Ca2N2Pd (space group I4/mmm)
functional: DFT (PBEsol)
E_f: -0.62 eV per atom

BaAuZnGa2 (space group I-4m2)
functional: HSE06 hybrid DFT
compression modulus: 55 GPa

Ru3ScTa2 (space group P4/mmm), with the lattice vectors of LaTa2Ru3
functional: DFT (PBEsol)
calculated band gap E_g: 0.00 eV

AuInS2 (space group P42/m)
functional: r2SCAN meta-GGA
effective mass of electrons: 0.95 m_e

D019 Co3W, +1.5% biaxial strain parallel to (10-10)
functional: HSE06 hybrid DFT
calculated band gap E_g: 0.00 eV

PSc2Se (space group P4/mmm), with the lattice vectors of Sc2AsSe
functional: DFT (PBEsol)
phonon-limited in-plane resistivity ρ_ab at 300 K: 20.64 μΩ cm
phonon-limited electrical resistivity ρ_c at 300 K: 19.89 μΩ cm
total EPC strength λ: 0.323
electronic mean free path at T = 300 K: 7.415 nm

MoTi4 (space group I4/m)
functional: r2SCAN+rVV10
V/N: 16.7 A^3/atom

Mg6S8Zr (space group Fm-3m)
functional: r2SCAN meta-GGA
remark: doubtful
effective mass of electrons: 0.90 m_e

FeSi (space group R-3m)
functional: r2SCAN meta-GGA
DOS near E_F (about ±0.4 eV): 0.492 states/eV per atom
arithmetic mean of the Voigt and Reuss shear moduli: 131.8 GPa
E_Hill: 340.3 GPa
elastic stiffness constant C11: 437.3 GPa
elastic stiffness constant C12: 175.9 GPa
elastic stiffness constant C13: 199.1 GPa
experiment: FeSi (P213): shear modulus = 116.5 GPa (ultrasonic interferometry with synchrotron X-rays), Young's modulus = 312 GPa (polycrystal, 273 K, flexural resonance)

Mg2SSe (space group I-42d), -3% biaxial strain in the (001) plane
functional: LMBJ
calculated smallest valence-to-conduction band gap at the same k-point: 4.505 eV

Mn2Ge (space group P63/mmc), +0.5% biaxial strain in the (0001) plane
functional: DFT-LDA
magnetic moment per atom: 1.72 μB per atom

F6MnPb (space group R-3)
functional: DFT (PBEsol)
volumetric mass density: 5.109 g/cm^3
average nearest-neighbour interatomic distance: 1.891 Å
length of lattice vector a: 5.373 Å
unit-cell edge length c: 14.67 Å
average of the 6 shortest interatomic distances from the Mn site: 1.811 Å

AcK2LaS4 (space group P2/m)
functional: HSE06 hybrid DFT
remark: doubtful: it includes the strain energy of another functional's geometry
E_f: -2.08 eV per atom

In4P4SZn (space group R3m)
functional: r2SCAN meta-GGA
remark: without LO-TO splitting
highest Γ-point phonon frequency: 359 cm^-1

AlV5 (space group Cmmm), at 10 GPa
functional: HISS
calculated band gap E_g: 0.00 eV

Ag2SbAlTe4 (space group I-4)
functional: PET-OMat-S (machine-learned potential)
remark: without LO-TO splitting
highest Γ-point phonon frequency: 276 cm^-1

Br5ClIn2Mg2 (space group I4/mmm)
functional: GAM
effective mass of electrons: 0.32 m_e

Cd2SnTe5Zn2 (space group R3m)
functional: PET-OMat-S (machine-learned potential)
V/N: 35.3 A^3/atom

Al7PSb6 (space group I-4m2)
functional: OFR2
directionally averaged hole effective mass (harmonic mean): 0.214 m_e

AlAs2B (space group R3m), -1% strain applied along the [1-100] axis
functional: CAM-B3LYP
V/N: 18.0 A^3/atom

Ba4P2ClBr (space group P2/m)
functional: r2SCAN meta-GGA
E_f: -1.93 eV per atom

Cl6Nb2Zn (space group C2/m)
functional: r2SCAN+D3(BJ)
E_f: -1.39 eV per atom

HfSe6Zr2 (space group P-31m)
functional: rVV10
E_f: -1.30 eV per atom

AlTi2W (space group P4/mmm)
functional: r2SCAN meta-GGA
elastic stiffness constant C13: 105.3 GPa
elastic stiffness constant C33: 222.3 GPa
elastic stiffness constant C44: 87.84 GPa
polycrystalline Poisson's ratio ν (Hill average): 0.281
polycrystalline longitudinal elastic wave velocity v_l: 5.720 km/s
shear sound speed (polycrystalline): 3.158 km/s